Computed values

| crystal | symmetry | system | method | remark | result | measured |
|---|---|---|---|---|---|---|
| ordered NaTaSe$_{0.5}$S$_{1.5}$ | P3m1 | - | DFT-r2SCAN | - | crystal density 6.626 g cm⁻³; average nearest-neighbor distance 2.590 Å; a 3.426 Å; unit-cell parameter c 14.38 Å; average nearest-neighbor distance at the 6-coordinate Na site 2.826 Å | - |
| CoBaSiO$_6$ | P312 | - | DFT-r2SCAN | not the ground state | crystal density 4.593 g cm⁻³; average nearest-neighbor distance 1.876 Å; a 4.802 Å; unit-cell parameter c 5.799 Å; average nearest-neighbor distance at the 6-coordinate Co site 1.825 Å | - |
| V4PdSi5 | P4/mmm | - | DFT-r2SCAN | - | crystal density 5.737 g cm⁻³; average nearest-neighbor distance 2.555 Å; a 3.123 Å; unit-cell parameter c 13.37 Å; average nearest-neighbor distance at the 8-coordinate V site 2.550 Å | - |
| ScGa4AlSb6 | P3m1 | - | DFT-r2SCAN | - | crystal density 4.982 g cm⁻³; average nearest-neighbor distance 2.675 Å; a 4.366 Å; unit-cell parameter c 21.83 Å; average nearest-neighbor distance at the 4-coordinate Sb site 2.694 Å | - |
| ordered In$_{0.25}$Ga$_{0.625}$Al$_{0.125}$N | P3m1 | - | DFT-r2SCAN | - | crystal density 6.073 g cm⁻³; average nearest-neighbor distance 1.965 Å; a 3.256 Å; unit-cell parameter c 21.36 Å; average nearest-neighbor distance at the 4-coordinate N site 1.999 Å | - |
| InGa$_3$P$_3$Bi | R3m | - | DFT-r2SCAN | - | crystal density 5.361 g cm⁻³; average nearest-neighbor distance 2.430 Å; a 3.776 Å; unit-cell parameter c 47.09 Å; average nearest-neighbor distance at the 4-coordinate Bi site 3.502 Å | - |
| Mg$_2$SiTeSe$_3$ | Cm | - | DFT-r2SCAN | - | crystal density 3.619 g cm⁻³; average nearest-neighbor distance 2.400 Å; a 8.830 Å; lattice parameter b 8.990 Å; unit-cell parameter c 6.634 Å; β (conventional cell) 129.8 deg | - |
| icosahedral boron arsenide (B$_6$As) | - | - | DFT-r2SCAN | - | crystal density 3.590 g cm⁻³; average nearest-neighbor distance 1.786 Å; a 6.136 Å; unit-cell parameter c 11.90 Å; mean bond length at the As site for 3-fold coordination 1.998 Å | density = 3.58 g/cm³ (rhombohedral), a = 6.135, c = 11.894 Å (rhombohedral, alpha-boron related, hexagonal setting, powder X-ray diffraction) |
| Cs$_2$SiAs$_2$ | Ibam | - | DFT-r2SCAN | - | crystal density 4.076 g cm⁻³; average nearest-neighbor distance 2.876 Å; a 7.671 Å; lattice parameter b 14.61 Å; unit-cell parameter c 6.451 Å; mean bond length at the As site for 2-fold coordination 2.392 Å | a = 7.571, b = 14.425, c = 6.42 Å (diffraction, on the paper's own axes) |
| Cs$_2$PdCl$_6$ (cesium palladium chloride) | Fm-3m | - | DFT-r2SCAN | - | crystal density 3.551 g cm⁻³; average nearest-neighbor distance 2.628 Å; a 10.30 Å; average Cl-site bond length (first coordination sphere) 2.336 Å | a = 10.16 Å (K2PtCl6 type) |
| SrCd$_2$As$_2$ (strontium cadmium arsenide) | R-3m | - | DFT-PBEsol | - | crystal density 5.967 g cm⁻³; average nearest-neighbor distance 2.748 Å; a 4.373 Å; unit-cell parameter c 23.30 Å; average nearest-neighbor distance at the 3-coordinate Cd site 2.644 Å | - |
| Zn$_5$Sn$_3$Se$_8$ (zinc tin selenide) | R-3m | - | DFT-r2SCAN | - | crystal density 6.262 g cm⁻³; average nearest-neighbor distance 2.735 Å; a 7.888 Å; unit-cell parameter c 19.41 Å; average nearest-neighbor distance at the 6-coordinate Zn site 2.724 Å | - |
| Cs3KH4 | Pm-3m | - | DFT-r2SCAN | - | crystal density 2.999 g cm⁻³; average nearest-neighbor distance 3.127 Å; a 6.254 Å; mean bond length at the Cs site for 6-fold coordination 3.127 Å | - |
| Ti$_2$Ta$_2$N$_3$ (titanium tantalum nitride) | I4/mmm | - | DFT-r2SCAN | - | crystal density 10.56 g cm⁻³; average nearest-neighbor distance 2.122 Å; a 4.300 Å; unit-cell parameter c 8.503 Å; average nearest-neighbor distance at the 4-coordinate Ta site 2.138 Å | - |
| VTl$_3$Se$_2$S$_2$ | Fmm2 | - | DFT-r2SCAN | - | crystal density 6.413 g cm⁻³; average nearest-neighbor distance 2.531 Å; a 10.63 Å; lattice parameter b 11.15 Å; unit-cell parameter c 7.742 Å; average S nearest-neighbor distance 2.143 Å | - |
| ordered Mg$_{0.4}$Zn$_{0.6}$Se$_{0.2}$Te$_{0.8}$ | R3m | - | DFT-r2SCAN | - | crystal density 4.760 g cm⁻³; average nearest-neighbor distance 2.633 Å; a 4.346 Å; unit-cell parameter c 53.36 Å; average nearest-neighbor distance at the 4-coordinate Mg site 2.681 Å | - |
| intermetallic VCrIr$_3$Mn$_3$ | P-6m2 | - | DFT-r2SCAN | doubtful: two programs disagree under PBEsol | crystal density 14.12 g cm⁻³ | - |
| Hf$_3$SnH (hafnium tin hydride) | Pm-3m | - | DFT-r2SCAN | - | crystal density 12.55 g cm⁻³; average nearest-neighbor distance 2.396 Å; a 4.425 Å; average nearest-neighbor distance at the 2-coordinate Hf site 2.213 Å | - |
| Lu$_2$S$_3$ (lutetium sulfide) | Pnma | - | rVV10 | - | crystal density 7.125 g cm⁻³; average nearest-neighbor distance 2.734 Å; a 10.49 Å; lattice parameter b 3.797 Å; unit-cell parameter c 10.44 Å; average Lu-site bond length (first coordination sphere) 2.759 Å | Lu2S3 (rhombohedral, R-3c): density = 6.26 g/cm³ (298 K) |
| ScAgTe$_2$ (scandium silver telluride) | P-3m1 | - | DFT-r2SCAN | - | crystal density 6.386 g cm⁻³; average nearest-neighbor distance 2.968 Å; a 4.214 Å; unit-cell parameter c 6.900 Å; average nearest-neighbor distance at the 6-coordinate Te site 2.983 Å | - |
| rhombohedral CeLi₂CsCl₆ | R3̄ | - | DFT-PBEsol | - | crystal density 2.648 g cm⁻³; average nearest-neighbor distance 2.656 Å; a 6.644 Å; unit-cell parameter c 24.59 Å; average nearest-neighbor distance at the 6-coordinate Li site 2.594 Å | - |
| ZrAs$_2$O$_6$F$_2$ | P-3m1 | at a pressure of 6 GPa | HSE06+D3 | - | crystal density 4.589 g cm⁻³; average nearest-neighbor distance 1.693 Å; shortest F–neighbor distance in the first coordination shell 1.709 Å; longest F bond length in the first coordination shell 1.709 Å | - |
| ordered ZnS$_{0.4}$Se$_{0.6}$ | R3m | - | DFT-r2SCAN | - | crystal density 4.864 g cm⁻³; average nearest-neighbor distance 2.386 Å; a 3.928 Å; unit-cell parameter c 48.13 Å; average nearest-neighbor distance at the 4-coordinate Zn site 2.407 Å | - |
| ordered Sn$_{0.5}$Ge$_{0.5}$O | P4mm | - | r2SCAN+rVV10 | - | crystal density 6.040 g cm⁻³; average nearest-neighbor distance 2.107 Å; mean bond length at the Sn site for 4-fold coordination 2.197 Å; mean bond length at the Ge site for 4-fold coordination 2.078 Å | - |
| BaSi (barium silicide) | Pnma | - | DFT-r2SCAN | - | crystal density 4.389 g cm⁻³; average nearest-neighbor distance 2.955 Å; a 9.405 Å; lattice parameter b 4.135 Å; unit-cell parameter c 6.437 Å; average nearest-neighbor distance at the 6-coordinate Ba site 3.461 Å | BaSi (Cmcm): density = 4.433 g/cm³ (X-ray) |
| Mg3Y3ZnSi2 | P-62m | - | DFT-r2SCAN | - | crystal density 3.948 g cm⁻³; average nearest-neighbor distance 2.852 Å; a 7.171 Å; unit-cell parameter c 4.355 Å; average nearest-neighbor distance at the 9-coordinate Zn site 2.867 Å | - |
| InYO2 | P63/mmc | - | DFT-r2SCAN | - | crystal density 5.876 g cm⁻³; average nearest-neighbor distance 2.219 Å; a 3.445 Å; unit-cell parameter c 12.97 Å; average nearest-neighbor distance at the 2-coordinate Y site 2.212 Å | - |
| Ti6GaAs2 | P-62m | - | DFT-r2SCAN | - | crystal density 5.790 g cm⁻³; average nearest-neighbor distance 2.599 Å; a 6.837 Å; unit-cell parameter c 3.591 Å; average nearest-neighbor distance at the 6-coordinate Ga site 2.499 Å | - |
| NiO (nickel oxide) | Cmcm | - | DFT-PBEsol | - | crystal density 7.018 g cm⁻³; average nearest-neighbor distance 2.062 Å; a 2.837 Å; lattice parameter b 4.989 Å; unit-cell parameter c 4.995 Å; average nearest-neighbor distance at the 4-coordinate Ni site 2.068 Å | NiO (bunsenite, Fm-3m): density = 6.809 g/cm³ (X-ray density) |
| ordered MnAs$_{3.5}$P$_{0.5}$ | P1 | - | DFT-r2SCAN | - | crystal density 6.285 g cm⁻³; average nearest-neighbor distance 2.347 Å; a 5.469 Å; lattice parameter b 6.200 Å; unit-cell parameter c 6.207 Å; mean bond length at the P site for 4-fold coordination 2.349 Å | - |
| ordered W$_{0.5}$Mo$_{2.5}$Nb | I4/mmm | - | DFT-r2SCAN | - | crystal density 10.90 g cm⁻³; average nearest-neighbor distance 2.759 Å; a 6.374 Å; unit-cell parameter c 6.370 Å; average nearest-neighbor distance at the 8-coordinate W site 2.759 Å | - |
| intermetallic Ag$_3$Al$_5$ | Pmm2 | - | DFT-PBEsol | - | crystal density 5.861 g cm⁻³; average nearest-neighbor distance 2.752 Å; a 3.957 Å; lattice parameter b 5.893 Å; unit-cell parameter c 5.571 Å; average nearest-neighbor distance at the 12-coordinate Ag site 2.853 Å | - |